{"formula": "LiBiSe2", "sg": "R-3m", "xc": "GGA-PBE", "lattice constant a [angstrom]": 4.138, "c-axis lattice parameter [angstrom]": 19.85}
{"formula": "ordered Sc0.75In0.25N", "sg": "R-3m", "xc": "GGA-PBEsol", "lattice constant a [angstrom]": 3.207, "c-axis lattice parameter [angstrom]": 31.10, "volumetric mass density [g/cm^3]": 5.499, "nearest-neighbor distance averaged over all atoms [angstrom]": 2.246, "average bond length from Sc to its 6 closest atoms [angstrom]": 2.245}
{"formula": "GaB2As3", "sg": "P3m1", "case": "C(B) center (site 1 of 2), 1 out of 8", "xc": "r²SCAN", "lattice constant a [angstrom]": 3.594, "c-axis lattice parameter [angstrom]": 8.871, "⟨dNN⟩ (dopant site, 4-fold coordination) [angstrom]": 2.149, "relative variation of the volume per atom [%]": -0.174}
{"formula": "ordered NiGe0.5Si0.5", "sg": "P2_1/m", "case": "In(Si) center, 1 out of 8", "xc": "GGA-PBEsol", "lattice constant a [angstrom]": 5.302, "lattice constant b [angstrom]": 3.359, "c-axis lattice parameter [angstrom]": 5.725, "⟨dNN⟩ (dopant site, 6-fold coordination) [angstrom]": 2.519, "relative variation of the volume per atom [%]": 2.267}
{"formula": "Nb3B2", "sg": "P4/mbm", "expt.": "a = 6.185, c = 3.281 Å (U3Si2 type), density = 7.95 g/cm³ (tetragonal, theoretical density from lattice)", "xc": "r²SCAN", "lattice constant a [angstrom]": 6.208, "c-axis lattice parameter [angstrom]": 3.292, "volumetric mass density [g/cm^3]": 7.863, "nearest-neighbor distance averaged over all atoms [angstrom]": 2.229, "mean shortest distance from B to any other atom [angstrom]": 1.850}
{"formula": "α-SnSe", "expt.": "a = 11.507, b = 4.155, c = 4.447 Å (orthorhombic GeSe-type, Pnma setting, powder diffraction, on the paper's own axes), density = 6.18 g/cm³ (theoretical (fully dense) density)", "xc": "rev-vdW-DF2", "lattice constant a [angstrom]": 11.72, "lattice constant b [angstrom]": 4.208, "c-axis lattice parameter [angstrom]": 4.440, "volumetric mass density [g/cm^3]": 5.997, "nearest-neighbor distance averaged over all atoms [angstrom]": 2.777, "average spacing between adjacent layers [angstrom]": 5.860}
{"formula": "NbTa2N3", "sg": "P-6", "case": "Bi(Ta) center (3-fold site), x_Bi = 25%", "xc": "GGA-PBE", "lattice constant a [angstrom]": 5.410, "c-axis lattice parameter [angstrom]": 2.881, "⟨dNN⟩ (dopant site, 3-fold coordination) [angstrom]": 2.419, "relative variation of the volume per atom [%]": 5.425}
{"formula": "InAl2P3", "sg": "Cm", "xc": "GGA-PBE", "lattice constant a [angstrom]": 6.906, "lattice constant b [angstrom]": 11.96, "c-axis lattice parameter [angstrom]": 6.539}